Simulation summary

1. orthorhombic Ca$_{4}$Ag$_{3}$AuSb$_{4}$ in Imm2: r2SCAN+SOC DOS near E$_{F}$ (about ±0.4 eV) 0.084 states/eV per atom
2. hexagonal TiVInC in P6$_{3}$mc: DFT-PBEsol (remark: without LO-TO splitting) highest-frequency Γ mode without LO–TO splitting 679 cm⁻¹
3. trigonal BaLaZn$_{2}$Sb$_{2}$ in P$\bar{3}$m1: DFT-HSE06 DOS near E$_{F}$ (about ±0.2 eV) 0.527 states/eV per atom
4. tetragonal CuNi$_{4}$AlP in P4/mmm: DFT-HSE06 DOS near E$_{F}$ (about ±0.2 eV) 0.334 states/eV per atom
5. orthorhombic ZrAl in Pnma: DFT (LDA) volume per atom 19 A^3/atom
6. orthorhombic Sc$_{4}$GaAs$_{5}$ in Imm2: DFT-PBEsol CBM effective mass 1.52 mₑ
7. tetragonal ordered PtGa$_{0.25}$Al$_{0.75}$ in P4/mmm: DFT-PBEsol heat of formation -0.8 eV/atom
8. monoclinic Ga$_{4}$AlInAs$_{2}$Sb$_{4}$ in C2: r2SCAN+rVV10+SOC heat of formation -0.3 eV/atom
9. orthorhombic MgAl$_{2}$O$_{4}$ (magnesium aluminate) in Imma: DFT-r2SCAN mass per unit volume 3.639 g/cm^3, mean nearest-neighbour (NN) spacing 1.841 Å, lattice parameter along the a axis 5.650 Å, b-axis length 5.715 Å, lattice parameter c 8.040 Å, smallest separation between any aluminum atom and another atom 1.778 Å [measured: MgAl2O4 (spinel, Fd-3m): density = 3.6 g/cm³ (296 K)]
10. triclinic CuHg$_{2}$GaTeS$_{3}$ in P1: MACE-MPA-0 (machine-learned potential) (remark: without LO-TO splitting) highest-frequency Γ mode without LO–TO splitting 282 cm⁻¹
11. tetragonal Nb$_{3}$Zn$_{2}$ in I4/mmm: r2SCAN+SOC DOS near E$_{F}$ (about ±0.2 eV) 0.733 states/eV per atom
12. tetragonal YZn$_{3}$Ga$_{4}$ in P4/mmm: DFT-r2SCAN calculated energy gap 0.0 eV
13. Pb2Zn3S2Te3 in R3m: DFT-r2SCAN volume per atom 31 A^3/atom
14. tetragonal TaGa$_{2}$Al in I4/mmm: DFT-HSE06 bulk modulus B$_{0}$ 141 GPa
15. FeNi7 in Fm-3m: DFT-r2SCAN heat of formation -0.1 eV/atom
16. cubic manganese hexafluorozirconate in Fm$\bar{3}$m: PBEsol+U maximum site-projected spin moment 4.697 Bohr magnetons
17. tetragonal ordered Cd$_{0.25}$Zn$_{0.75}$S in P$\bar{4}$m2: DFT-PBEsol calculated energy gap 1.7 eV [measured: Cd0.25Zn0.75S (alloy, P63mc): band gap = 3.2 eV (film, optical absorption)]
18. orthorhombic MgZn$_{3}$Te$_{2}$SSe in Amm2: AK13 directionally averaged hole effective mass (harmonic mean) 0.435 mₑ
19. tetragonal W$_{3}$Ta in P4/mmm: DFT-PBEsol heat of formation -0.1 eV/atom
20. tetragonal Cs$_{2}$ZnO$_{2}$ in I4/mmm: DFT-PBEsol (remark: without LO-TO splitting) highest-frequency Γ mode without LO–TO splitting 753 cm⁻¹
21. tetragonal Al$_{2}$At$_{3}$ in I4$_{1}$/amd, using the Tl$_{2}$At$_{3}$ cell parameters: DFT-r2SCAN lowest ω$_{opt}$(Γ) (< 0 if imaginary) -99.36 cm⁻¹
22. orthorhombic Sr$_{2}$CdO$_{3}$ in Imm2, ε$_{biax}$ = +1.6% in the (001) plane: AM05 strain energy 4.716 meV atom⁻¹, mean in-plane stress σ$_{∥}$ (positive = tensile) 2.925 GPa
23. Sc2Au2CuZnAl2 in P-4m2: DFT-r2SCAN (remark: doubtful: the k-mesh, or the interpolation on it, may be too coarse) lattice parameter along the a axis 4.513 Å, lattice parameter c 6.468 Å
24. tetragonal Er$_{2}$AsO$_{2}$ in I4/mmm: SevenNet-l3i5 (machine-learned potential) heat of formation -2.7 eV/atom
25. AlN (aluminum nitride), +2% uniaxial strain parallel to [0001]: DD-r2SCANH calculated E$_{g}$ (direct) 6.518 eV [measured: unstrained AlN (adamantine, P63mc): band gap = 6.2 eV (300 K)]
26. Lu2CN2O2 in P63/mmc, on the lattice of Y2CN2O2: HLE16 calculated energy gap 5.3 eV
27. trigonal LaPtI in P$\bar{3}$m1, ε$_{biax}$ = +2.25% in the (0001) plane: HSE06+D3 calculated E$_{g}$ (direct) 1.475 eV, strain energy 7.627 meV atom⁻¹, mean in-plane stress σ$_{∥}$ (positive = tensile) 1.553 GPa
28. monoclinic Ag$_{2}$SiTe$_{3}$ in Cm: r2SCAN+rVV10 volume per atom 30 A^3/atom
29. orthorhombic Y$_{2}$S$_{3}$ (yttrium sulfide) in Fddd: DFT-HSE06 (remark: without LO-TO splitting) highest-frequency Γ mode without LO–TO splitting 329 cm⁻¹
30. orthorhombic NbCo$_{3}$ in Fmmm: DFT-r2SCAN DOS near E$_{F}$ (about ±0.4 eV) 0.872 states/eV per atom, DOS spin polarization near E$_{F}$ -62.08 %, maximum site-projected spin moment 1.274 Bohr magnetons
31. Mg2TiO4 in P-3m1: MACE-MPA-0 (machine-learned potential) volume per atom 12 A^3/atom
32. monoclinic SnZn$_{3}$TeSe$_{3}$ in Pm: AM05 calculated energy gap 0.8 eV